Simulation summary

compound; space group; system; theory; result; experimental value
hexagonal AlB5As6; P-6m2, #187; -; optB88-vdW; calculated band gap 0.00 eV; -
orthorhombic FeNi3; Pmmn, #59; under +1.5% shear between [100] and [001]; PBEsol; calculated band gap 0.00 eV; -
Ti2Cl3I3; Pm; +2.25% uniaxial strain along [010]; RPBE; magnetic moment 0.00 μB per atom; -
orthorhombic MoW2NbS8; Pmm2, #25; -; LDA; volume 17.1 Å³ per atom; -
low quartz (SiO2); -; -; Tersoff (force field); volume 13.7 Å³ per atom; volume 13.03 Å³/atom (diffraction)
HfZr3N4; C2/m; +1.6% uniaxial strain along [010]; SevenNet-0 (machine-learned potential); volume 12.2 Å³ per atom; -
Rb2GeSe3; C2/m; +1.5% biaxial strain in the (001) plane; PBEsol; "lattice constant a 14.14 Å; lattice constant b 7.190 Å; lattice constant c 10.03 Å; density 3.843 g/cm³; mean distance to the nearest neighbour 2.701 Å; shortest distance from Ge to its first shell of neighbours 2.308 Å"; Rb2GeSe3 (C2/m): a = 13.885, b = 7.133, c = 9.984 Å (X-ray diffraction, on the paper's own axes)
tetragonal NbAs; I41md, #109; keeping the NbP lattice; r2SCAN; "elastic constant C44 100.4 GPa; Poisson's ratio (Hill average) 0.308; longitudinal speed of sound in a polycrystal 6.834 km/s; transverse speed of sound in a polycrystal 3.597 km/s; elastic Debye temperature 475.8 K"; unstrained NbAs (Weyl semimetal phase, I41md): Debye temperature 450 K (single crystal, calorimetric, thermal relaxation calorimetry)
trigonal RePbSe4; P3m1, #156; at p = 0.5 GPa; LDA; magnetic moment 0.09 μB per atom; -
Pb2YTaF12; C222; -; PBE0@PBE; calculated band gap 7.00 eV; -
hexagonal AgTe; P63/mmc, #194; -; PBE; formation energy 0.00 eV per atom; -
rock-salt AgBr; Fm-3m, #225; at p = 4 GPa; PBE; calculated smallest direct gap 2.781 eV; AgBr (phase not stated) at ambient pressure: smallest direct gap 4.44 eV (4.2 K, exciton peak plus binding energy, optical absorption)